Computed values

## NaIrSSe [R3m]
DD-r2SCANH results
theoretical band gap: 1.6 eV

## Tl₃In₂Cl₂Br₃ [Cm], +1.2% biaxial strain in the (001) plane
hybrid DFT (HSE06) results
theoretical band gap: 2.6 eV

## GaAl5NAs5 [P3m1]
hybrid DFT (HSE06) results
theoretical band gap: 0.6 eV

## Ga5PAs2Sb2 [R3m]
DFT (PBEsol) results
theoretical band gap: 0.0 eV

## LaCo2B2 [I4/mmm], -1% biaxial strain in the (001) plane
hybrid DFT (HSE06) results
theoretical band gap: 0.0 eV
experiment: unstrained LaCo2B2 (I4/mmm): band gap = 0 eV (metallic, no gap)

## Cd₂HgSeTeS [C2]
DFT (PBEsol) results
remark: doubtful: it relaxed to a cell whose proportions differ from the given one's by over 8%
theoretical band gap: 0.1 eV

## HfAuAgZn [F4̄3m]
hybrid DFT (HSE06) results
theoretical band gap: 0.0 eV

## Cd₂MnI₆ [P3̄1m]
DSH results
theoretical band gap: 3.9 eV

## monoclinic Ga₂O₃, +1.2% biaxial strain in the (100) plane
B3PW91 results
theoretical band gap: 4.3 eV
experiment: unstrained Ga2O3 (C2/m): band gap = 4.8 eV

## Ta3P5 [Cmcm], -1.5% biaxial strain in the (010) plane
HISS+SOC results
theoretical band gap: 0.0 eV

## Cs₂H₂FCl₃ [Fmm2]
M06-SX results
theoretical band gap: 6.1 eV

## Ba4SeTe3 [Cmmm], +1.6% biaxial strain in the (001) plane
DFT (r2SCAN) results
theoretical band gap: 2.0 eV

## wurtzite CdSe [P63mc], at 1 GPa
hybrid DFT (HSE06) results
theoretical band gap: 1.6 eV
experiment: CdSe (P63mc) at ambient pressure: band gap = 1.74 eV (300 K)

## 3R-GaSe, +4.5% shear strain between [11-20] and [1-100]
evGW@r2SCAN results
theoretical band gap: 2.2 eV
experiment: unstrained GaSe (R3m): band gap = 2.1 eV (Photoluminescence)

## RbHO [Cmc21]
evGW0@r2SCAN results
theoretical band gap: 6.7 eV

## TiAg [P6̄m2], 1 + 1 superlattice
PBEsol+DMFT results
theoretical band gap: 0.0 eV